1. MgSnSi2O6 [No. 148]: r2SCAN+rVV10 computed smallest direct gap 2.887 eV
2. ScPt5In2 [I4/mmm], +1.5% biaxial strain in the (001) plane, other dimensions held: r2SCAN-L computed band gap 0.00 eV
3. Cs2ScI5 [No. 123], -0.75% axial strain in the [001] direction: HSE06 (remark: doubtful) hole mass (harmonic mean over directions) 0.931 m_e
4. VSe (vanadium monoselenide) [No. 194], (0001)-plane biaxial strain: -1%: PBEsol (remark: not the ground state) volume 16.5 Å³/atom; vs measured: unstrained VSe (P63/mmc): volume 16.59 Å³/atom (diffraction)
5. Ca2AlCrF10 [P-1]: r2SCAN computed band gap 3.04 eV
6. Rh2Ga2Sn [No. 164]: r2SCAN volume 16.9 Å³/atom
7. Fe3Pd [No. 10]: rev-vdW-DF2 density of states within about 0.2 eV of the Fermi level 0.797 states/eV per atom, mean Fermi velocity 3.285 10⁵ m/s, spin polarisation near the Fermi level -56.39 %, largest spin moment on one atom 2.678 μB
8. TeO3 (tellurium trioxide) [No. 167], sheared by +2.25% between the [1-100] and [11-20] axes: PBEsol computed smallest direct gap 1.396 eV
9. Ir2Co7Ni [No. 156], under 20 GPa: r2SCAN net magnetic moment 1.39 μB/atom
10. FeCo2Al3 [No. 139]: r2SCAN+SOC (remark: doubtful: the average over energy may be far from the value at the Fermi level itself, and can even change the other way) density of states within about 0.4 eV of the Fermi level 0.537 states/eV per atom
11. C7H8Se [No. 4], under 1 GPa: rVV10 lowest optical phonon at the zone centre (negative if imaginary) 39.65 cm⁻¹
12. C12H24N2Te2 [No. 2]: GW (G0W0@HSE06) computed band gap 3.32 eV
13. CrO2 [R3m]: LDA volume 9.2 Å³/atom; vs measured: CrO2 (P42/mnm): volume 9.50 Å³/atom (diffraction)
14. Mn5Au [P-62m]: r2SCAN (remark: doubtful) volume 15.6 Å³/atom
15. AgAlTiSe4 [No. 82]: PET-OMAD-S (machine-learned potential) bulk modulus 27 GPa
16. Zr2PdLi3Al2 [P3m1]: r2SCAN formation energy -0.15 eV/atom
17. Co2N (dicobalt nitride) [No. 60]: HSE06 volume 8.7 Å³/atom; vs measured: Co2N (Pnnm): volume 9.52 Å³/atom (diffraction)
18. PtTl2F6 [P-3m1]: PBEsol shear modulus (Hill average) 9.65 GPa, Young's modulus (Hill average) 26.10 GPa, elastic constant C11 50.30 GPa, elastic constant C12 26.95 GPa, elastic constant C13 20.73 GPa
19. SrNiRuGe2 [No. 119], (100)-plane biaxial strain: -1.6%: SCAN computed band gap 0.00 eV
20. CuAlSe2 [R3m]: PBE0 computed smallest direct gap 0.866 eV; vs measured: CuAlSe2 (chalcopyrite, I-42d): band gap 2.67 eV
21. NiRhF6 [P-3]: r2SCAN density 5.048 g/cm³, mean distance to the nearest neighbour 1.908 Å, lattice constant a 4.844 Å, lattice constant c 13.38 Å
22. RbZnAuTe2 [No. 67], (010)-plane biaxial strain: +1.2%: r2SCAN computed band gap 1.59 eV
23. ScPtAg2 [No. 123]: AM05 (remark: doubtful: it includes the strain energy of another functional's geometry) formation energy -0.44 eV/atom
24. HfFe4Co [No. 216]: optB88-vdW net magnetic moment 1.59 μB/atom